Calculated properties

## Au$_{5}$Ag$_{3}$Zr$_{4}$ in I4mm
r2SCAN results
mean atomic volume: 19 Å3/atom

## TiKRbCl$_{6}$ in I$\bar{4}$
HSE06 results
mean atomic volume: 28 Å3/atom

## YSiGe in P$\bar{6}$m2, P$\bar{6}$m2 ordering, 33% unlike pairs
r2SCAN results
mean atomic volume: 20 Å3/atom

## AgSn in Cmmm
SCAN results
mean atomic volume: 24 Å3/atom

## orthorhombic tridymite (SiO$_{2}$) in C222$_{1}$, +1% uniaxial deformation along [100]
PBEsol results
mean atomic volume: 16 Å3/atom
experimental value: unstrained SiO2 (C2221): volume 15.08 Å³/atom (diffraction)

## WYF$_{6}$ in Fm$\bar{3}$m
CHGNet 0.3.0 (machine-learned potential) results
mean atomic volume: 20 Å3/atom

## Sn$_{4}$CuPd$_{2}$Ni in C2/m, -2.4% uniaxial deformation along [001]
PET-MAD-S 1.6 (machine-learned potential) results
mean atomic volume: 19 Å3/atom

## ZrHf$_{3}$S$_{3}$Se$_{5}$ in Cm
r²SCAN+D3(BJ) results
mean atomic volume: 24 Å3/atom

## SnHgSTe in I$\bar{4}$m2
PBEsol results
mean atomic volume: 25 Å3/atom

## TaCoNi2 in I4/mmm
PBEsol results
mean atomic volume: 12 Å3/atom

## Y5Pt4 in C2/m
r2SCAN results
mean atomic volume: 24 Å3/atom

## La$_{2}$AsSb in P4/mmm
PET-OMAD-S (machine-learned potential) results
mean atomic volume: 32 Å3/atom

## C$_{2}$N$_{2}$ in Pbca, under 2 GPa
HSE06+D3 results
mean atomic volume: 15 Å3/atom

## Fe$_{2}$CuSrF$_{8}$ in Cmmm
MACE-MPA-0 (machine-learned potential) results
mean atomic volume: 15 Å3/atom

## Mg$_{8}$SeTe$_{7}$ in Pmm2, +4.5% uniaxial deformation along [010]
PBEsol results
mean atomic volume: 33 Å3/atom

## AgPd$_{2}$Sr$_{2}$ in C2/c
MACE-MPA-0 (machine-learned potential) results
mean atomic volume: 25 Å3/atom

## CdPb$_{5}$Te$_{6}$ in P$\bar{3}$m1, under 2 GPa
r2SCAN results
mean atomic volume: 32 Å3/atom

## AlS in P$\bar{3}$m1
r²SCAN+D3(BJ) results
mean atomic volume: 22 Å3/atom

## EuLi$_{2}$GeS$_{4}$ in I$\bar{4}$2m
PBEsol results
mean atomic volume: 20 Å3/atom

## Zn$_{2}$Cd$_{5}$S$_{6}$Se in R3m
r2SCAN results
mean atomic volume: 24 Å3/atom

## C$_{5}$FeO$_{5}$ in C2/c, under 1.5 GPa
r²SCAN+D3(BJ) results
mean atomic volume: 14 Å3/atom
experimental value: C5FeO5 (C2/c) at ambient pressure: volume 16.01 Å³/atom (diffraction)

## beta-Cu$_{2}$As$_{2}$O$_{7}$, +0.8% uniaxial deformation along [001]
r2SCAN results
mean atomic volume: 12 Å3/atom
experimental value: unstrained Cu2As2O7 (C2/c): volume 12.40 Å³/atom (293 K, diffraction)

## HfPbSiO$_{5}$ in C2/c
r2SCAN results
mean atomic volume: 14 Å3/atom

## Ta$_{2}$NiO$_{6}$ in Cmmm
PET-OMat-S (machine-learned potential) results
remark: not the ground state
mean atomic volume: 12 Å3/atom
experimental value: Ta2NiO6 (P42/mnm): volume 11.33 Å³/atom (diffraction)

## PdTaHf$_{2}$Si$_{4}$ in Pmm2
MACE-MPA-0 (machine-learned potential) results
mean atomic volume: 16 Å3/atom

## vacancy-ordered double perovskite Rb$_{2}$SeBr$_{6}$ in Fm$\bar{3}$m, +2.4% uniaxial deformation along [111]
SevenNet-l3i5 (machine-learned potential) results
mean atomic volume: 36 Å3/atom

## Sn$_{4}$CoPd$_{2}$ in C2/m, (001) biaxial strain, ε = +1.5%
r2SCAN results
mean atomic volume: 20 Å3/atom

## paraelectric TaLiO$_{3}$
HSE06 results
mean atomic volume: 11 Å3/atom
experimental value: TaLiO3 (R3c): volume 10.57 Å³/atom (293 K, diffraction)

## AuAgC4N4 in P2/c
PET-OMAD-S (machine-learned potential) results
remark: doubtful: it relaxed to a cell whose proportions differ from the given one's by over 8%
mean atomic volume: 19 Å3/atom

## Ge$_{2}$TeSe$_{6}$ in P$\bar{3}$1m
r²SCAN+D3(BJ) results
mean atomic volume: 25 Å3/atom

## AsNi$_{2}$GaO$_{6}$ in R3
MACE-MPA-0 (machine-learned potential) results
mean atomic volume: 10 Å3/atom

## Ta$_{2}$PtTe$_{6}$ in P$\bar{1}$
rev-vdW-DF2 results
remark: doubtful: it relaxed to a cell whose proportions differ from the given one's by over 8%
mean atomic volume: 27 Å3/atom